DFT results

RbLuO₂ (P6₃/mmc) / DFT-r2SCAN / V/N 16.2 Å3/atom [measured: RbLuO2 (R-3m): volume = 15.98 Å³/atom (diffraction)]
BaLaCuTe₃ (Cmcm) / DFT-r2SCAN / V/N 33.9 Å3/atom [measured: BaLaCuTe3 (Pnma): volume = 32.60 Å³/atom (diffraction)]
Cs4Cu2Mg2Ga2Se5S3 (C2) / HSEsol / V/N 26.3 Å3/atom
Pd₇Al₁₃ (P3m1) / DFT-r2SCAN / V/N 16.1 Å3/atom
Hf₃C₂ (Fddd) / DFT-r2SCAN / V/N 14.9 Å3/atom
Li₂TaGa (F-43m) / DFT-r2SCAN / V/N 15.1 Å3/atom
V₂WRe₄Al (I4/mmm) / DFT-r2SCAN / V/N 14.3 Å3/atom
Co₆B₂As (Immm) / DFT-r2SCAN / V/N 9.7 Å3/atom